Ca5MnO6 (C2/m) by HSE06 -> computed band gap 4.43 eV
AgCuZnGeTe4 (I-4) by HSE06 -> computed band gap 0.42 eV
Cu2ZnSiTe2Se2 (C2) by HSE06 -> computed band gap 1.47 eV
Ti5VFe4 (P4/mmm) by r²SCAN -> computed band gap 0.00 eV
α-ruthenium tetraphosphide by HSE06 -> computed band gap 1.48 eV [observed: band gap 0.38 eV (r, CdP4 type, powder, 300 to 500 K, thermal gap, twice the resistivity activation energy, resistivity vs temperature)]
orthorhombic magnesium silicon nitride (Pna2_1) by an optimally tuned hybrid -> computed band gap 6.42 eV [observed: band gap 5.6 eV (wurtzite-type superstructure, orthorhombic, powder, X-ray absorption and emission spectroscopy)]
Li2PbGeS4 (I-42m) by DD-r2SCANH with spin-orbit coupling -> computed band gap 2.48 eV [observed: band gap 2.41 eV]
Gd3RuO7 (Cmc2_1) by HSE06 -> computed band gap 2.16 eV
Ga2TeS2 (I4_1md) by HSE06 -> computed band gap 3.07 eV
PtIn6Ge2O9 (Fm-3m) by evGW0 -> computed band gap 2.96 eV
Li4Zr3S8 (R-3m) by HSE06 -> computed band gap 1.92 eV
LiInO2 (R-3m) by HSE06 -> computed band gap 3.98 eV [observed: LiInO2 (tetragonal, I41/amd): band gap 4.0 eV (powder, UV-vis diffuse reflectance)]
ordered GeTe0.75Se0.25 (P-1) by HSE06 -> computed band gap 0.86 eV
chalcopyrite cadmium silicon phosphide by DD-r2SCANH with spin-orbit coupling -> computed band gap 2.06 eV [observed: band gap 2.2 eV (chalcopyrite, 0 K)]
Mg2Zn2Te3Se (C2) by HSE06 -> computed band gap 2.67 eV
Zr15SnO32 (P1) by G0W0 with spin-orbit coupling -> computed band gap 5.41 eV
Cu8AlSi2 (P-3m1) by r²SCAN -> computed band gap 0.00 eV
MgZn2O3 (Imm2) by r2SCANh -> computed band gap 2.89 eV [observed: MgZn2O3 (alloy, P63mc): band gap 3.99 eV (film, optical transmission)]
Ca7AgPd8Te8O48 (P-1) by r2SCANh -> computed band gap 1.15 eV
Ca3MgO4 (Cmmm) by GW (G0W0@r2SCAN) -> computed band gap 6.76 eV
Sr3FeTiO7 (I4mm) by r2SCAN+U -> computed band gap 0.00 eV
N3S3F3 (R-3) by DD-RSH-CAM -> computed band gap 8.18 eV
Fe2IrGa (F-43m) by r²SCAN -> computed band gap 0.00 eV
Ga2GeSe (I-42d) by G0W0 with spin-orbit coupling -> computed band gap 1.23 eV
samarium orthoantimonate (P2_1/c) by HSE06 (remark: 4f levels left out) -> computed band gap 4.24 eV
NaAs (P212121) by HSE06 -> computed band gap 1.13 eV
Mg5Au2Cd4 (C2/m) by r²SCAN -> computed band gap 0.00 eV
germanium disulfide (I-42d) by r²SCAN -> computed band gap 2.96 eV [observed: GeS2 (phase not stated): band gap 3.4 eV]
YPd3P2 (C2/m) by r²SCAN -> computed band gap 0.00 eV
Ca3Ga2O6 (P2_1/c) by HSE06 -> computed band gap 4.78 eV
YAgW2O8 (C2/m) by r2SCAN+rVV10 -> computed band gap 3.29 eV
Cu16Mo8O31S (P1) by r2SCANh -> computed band gap 1.96 eV